Calculated properties

With GGA-PBE, we obtain for TiIr3O8 (Cmmm, no. 65) (uniaxial [001] strain of +1%) a DOS within ~0.4 eV of E_F of 0.414 states/eV per atom, an energy difference ΔE with respect to the unstrained lattice of 1.217 meV per atom and an applied uniaxial stress (σ > 0 for tension) of 3.595 GPa. With GGA-PBEsol, we obtain for Na2Be3S4 (P-6m2, no. 187) (+1.2% biaxial strain parallel to (0001)) a lowest optical phonon frequency at Γ (imaginary shown as negative) of 62.75 cm^-1, a one-third of the trace of the high-frequency dielectric tensor of 3.817, a n_∞ (orientational average) of 1.954 and a birefringence (n_e − n_o) of -0.328. With GGA-PBEsol, we obtain for PbSiCSn (P3m1, no. 156) a heat of formation of 0.6 eV/atom. With GGA-PBE, we obtain for SrAl2SnO6 (I-42m) an electron effective mass m* of 0.33 mₑ. With PW91, we obtain for HfCoNiSi2 (I-4m2, no. 119) a DOS within ~0.2 eV of E_F of 0.688 states/eV per atom, a spin polarization ratio near the Fermi energy of 6.30 % and a maximum site-projected spin moment of 0.279 Bohr magnetons. Calculations on Ga4Al2P3Sb3 (P-4m2, no. 115) with SevenNet-0 (machine-learned potential) yield an atomic volume of 25 A^3/atom. Calculations on ZrTi3Si4 (Cc) (-0.75% biaxial strain in the (001) plane) with GGA-PBEsol yield a DOS within ~0.4 eV of E_F of 0.402 states/eV per atom. With GGA-PBE, we obtain for Ag2CoSnO4 (C2/m, no. 12) (spin-paired calculation) an atomic volume of 13 A^3/atom. Calculations on Lu2YAlO6 (I4/m, no. 87) with GGA-PBEsol yield a heat of formation of -3.2 eV/atom. With MACE-MPA-0 (machine-learned potential), we obtain for spinel Mg2SiO4 (+3.6% shear deformation between [001] and [110]) (remark: without LO-TO splitting) a highest Γ-point phonon frequency of 777 cm^-1. Experiment gives unstrained Mg2SiO4 (Fd-3m) a highest zone-centre phonon of 834 cm⁻¹ (Raman). Calculations on InF3 (Pm-3m) with vdW-DF2 (remark: without LO-TO splitting) yield a highest Γ-point phonon frequency of 471 cm^-1. Calculations on OsFe3B4 (Pm, no. 6) (-1% biaxial strain parallel to (001)) with GGA-PBE yield an a of 4.060 angstrom, a b-axis length of 2.927 angstrom, a unit cell dimension c of 5.738 angstrom, a crystal density of 9.767 g/cm^3, an average nearest-neighbour interatomic distance of 1.967 angstrom and a shortest bond length from Os to its first coordination sphere of 2.169 angstrom. Calculations on TaCr6Sn2Ge4 (P6/mmm) with GGA-PBE yield an atomic volume of 15 A^3/atom. With GGA-PBE, we obtain for Cs2O (R-3m) (remark: doubtful) a one-third of the trace of the high-frequency dielectric tensor of 4.607. Calculations on GeSc2Sb2Te7 (P3m1, no. 156) with rev-vdW-DF2 yield a heat of formation of -0.6 eV/atom. With r²SCAN, we obtain for 2H-SiC (hexagonal wurtzite as starting point) a relative energy E_rel (reference: C2 structure) of -815.2 meV per atom. Calculations on GaAlN2 (P3m1, no. 156) with GGA-PBEsol yield an atomic volume of 11 A^3/atom. Calculations on In2GaSb3 (Imm2, no. 44) (uniaxial [100] strain of +3.6%) with PET-OMat-S (machine-learned potential) yield a lowest optical phonon frequency at Γ (imaginary shown as negative) of 42.01 cm^-1. Calculations on CoAg (P3m1, no. 156) (-0.5% biaxial strain parallel to (0001)) with GGA-PBEsol yield a calculated electronic band gap of 0.0 eV. Calculations on Ge3Si13 (Pm, no. 6) (-0.75% biaxial strain parallel to (001)) with GFN1-xTB (tight binding) (remark: doubtful: the gap is so narrow that the bands may be inverted) yield an electron effective mass m* of 0.39 mₑ. With SevenNet-l3i5 (machine-learned potential), we obtain for HfSe2 (P42/nmc, no. 137) a lowest optical phonon frequency at Γ (imaginary shown as negative) of 29.47 cm^-1. Calculations on tetragonal HfO2 with PBE0 yield a calculated smallest direct gap of 7.178 eV. Measurements on HfO2 (monoclinic, P21/c) find a smallest direct gap of 5.61 eV (powder, 300 K, diffuse reflectance). With MACE-MPA-0 (machine-learned potential), we obtain for PtPd2Ni3Si3 (Pm, no. 6) (under biaxial strain of +2% in the (001) plane, other dimensions fixed) an energy difference ΔE with respect to the unstrained lattice of 10.89 meV per atom and an average in-plane normal stress (+ tensile, − compressive) of 6.258 GPa. Calculations on KLaBi (I4/mmm) with PBE+D4 yield a DOS within ~0.2 eV of E_F of 0.645 states/eV per atom.